## AuAg (space group P-6m2), (11-20) surface, 5.9 Å film
DFT-PBE results
mean distance to the nearest neighbour: 2.803 Å
distance between the film's outermost nuclei: 4.218 Å
shortest distance between two atoms: 2.764 Å

## InS (space group Pnnm), Sn substituting for In, 1 in 16
DFT-PBEsol results
remark: doubtful: it relaxed to a cell whose proportions differ from the given one's by over 8%
calculated gap between filled and empty levels: 0.000 eV

## In₂GaSb₃(100) (space group Imm2, #44), 4.5 Å film
DFT-r2SCAN results
ionization potential: 5.0 eV

## KSbO3 (space group R-3)
DFT-r2SCAN results
remark: doubtful: it includes the strain energy of another functional's geometry
formation energy: -1.8 eV per atom

## Al₃GaO₆ (space group R3, #146), Hg_Ga center, 1 in 4
DFT-PBE results
net spin moment of the cell: 0.998 μB
largest spin moment on one atom: 0.162 μB

## rhombohedral Sb2Se3 (space group R-3m), sheet, 2 layers
DFT (LDA) results
electron affinity: 5.2 eV
observed: Sb2Se3 (Pnma): electron affinity 4.15 eV

## VGe3 (space group Pm-3n), Si substituting for Ge, 8.33% Si
DFT-PBEsol results
lattice constant a: 4.995 Å
mean distance from the doped site to its 14 nearest neighbours: 2.880 Å
change in volume per atom: -1.444 %

## InGaBiI (space group P63mc)
MACE-MPA-0 (machine-learned potential) results
formation energy: -0.1 eV per atom

## face-centered cubic palladium
r2SCAN+rVV10 results
volume: 15 Å³ per atom
observed: volume 14.75 Å³/atom (diffraction)

## Sr2ZrPbO6 (space group P4/mbm)
HSE06@PBE results
calculated band gap: 2.1 eV

## Sc₂Al(10-10) (space group P6₃/mmc, #194), 12.6 Å film
DFT-PBEsol results
density of states within about 0.2 eV of the Fermi level: 1.052 states/eV per atom

## 2H-SnS2 (space group P-3m1), neutral S interstitial, under +1% of biaxial strain in the (0001) plane, 27-atom cell
HSE06@PBE results
calculated widest gap near the Fermi level: 1.206 eV
calculated gap between filled and empty levels: 1.206 eV
observed: undoped SnS2 (berndtite, P-3m1): band gap 2.1 eV

## PbCdHgZn₃Se₆ (space group Cm, #8)
DFT-PBE results
density: 6.078 g/cm³
mean distance to the nearest neighbour: 2.560 Å
lattice constant a: 15.41 Å
lattice constant b: 4.219 Å
lattice constant c: 10.72 Å
β of the conventional cell: 111.1 °

## rhombohedral indium oxide(0001), 14.6 Å film
PBEsol+D3(BJ) results
electron affinity: 5.2 eV
observed: In2O3 (Ia-3): electron affinity 4.5 eV

## TlSe-type indium monotelluride(100), 12.9 Å film
HSEsol results
electron affinity: 4.6 eV

## SnGeBi4S8 (space group C2/m), sheet, 2 layers
rVV10 results
cleavage energy: 0.4 J/m²

## trirutile Ta₂VO₆, neutral vanadium-on-tantalum antisite, 36-atom cell
DFT-PBE results
calculated gap between filled and empty levels: 0.000 eV
calculated widest gap near the Fermi level: 0.271 eV

## cubic zirconium nitride(001), 11.5 Å film
WC results
density of states within about 0.2 eV of the Fermi level: 0.339 states/eV per atom

## Nb₂C (diniobium carbide) (space group P-3m1, #164), v_Nb× center, 27-atom cell
revPBE results
density of states within about 0.4 eV of the Fermi level: 0.552 states/eV per atom

## 211 MAX phase Zr₂AlC(11-20), 4.9 Å film
DFT-PBEsol results
work function: 3.6 eV

## delta-gallium selenide, ultrathin sheet, 3 layers
PBE+D3(BJ) results
hole mass (harmonic mean over directions): 1.784 m_e

## K₄Ta₂Sb₂O₁₁N (space group Amm2, #38), close pair
B3LYP results
remark: doubtful
calculated widest gap near the Fermi level: 1.649 eV

## L12 MnNi₃(111), 6.2 Å film
DFT-PBE results
density of states within about 0.2 eV of the Fermi level: 1.227 states/eV per atom
spin polarisation near the Fermi level: -38.66 %
largest spin moment on one atom: 3.666 μB

## ε-gallium telluride, ultrathin sheet, 3 layers
rev-vdW-DF2 results
mean distance to the nearest neighbour: 2.571 Å
height between the outermost atoms: 21.80 Å
mean spacing of the layers: 8.400 Å

## ScNb₃Re₂ (space group Cm, #8), Zr_Sc center, 1 in 6
DFT-PBE results
density of states within about 0.4 eV of the Fermi level: 0.585 states/eV per atom

## TaWMoSi₆ (space group Cm, #8), Hᵢ× center, 27-atom cell
SCAN results
density of states within about 0.4 eV of the Fermi level: 0.183 states/eV per atom

## LiSbTe2 (space group P-421m)
SevenNet-0 (machine-learned potential) results
remark: doubtful: it relaxed to a cell whose proportions differ from the given one's by over 8%; without LO-TO splitting
highest zone-center phonon frequency: 278 cm⁻¹

## Co3Se4 (space group C2/m), (001) surface, 5.4 Å film
DFT-PBE results
density of states within about 0.2 eV of the Fermi level: 0.860 states/eV per atom
spin polarisation near the Fermi level: 0.44 %
largest spin moment on one atom: 0.736 μB

## HfTa₂C₃(10-10) (space group P-3m1, #164), 5.5 Å film
DFT-PBE results
remark: doubtful: it includes the strain energy of another functional's geometry
surface energy: 3.9 J/m²

## ilmenite nickel titanate (space group R-3, #148)
DFT-r2SCAN results
volume: 10 Å³ per atom
observed: volume 10.11 Å³/atom (diffraction)

## InBiSb₂Te₆, ultrathin sheet
DFT-PBEsol results
mean in-plane Young's modulus of the sheet: 49.47 N/m
energy of mixing from BiSbTe3 and InSbTe3 as such sheets: 4.083 meV/atom

## Ta₂NbW₃C₅ (space group P1, #1)
DFT-PBEsol results
formation energy: -0.3 eV per atom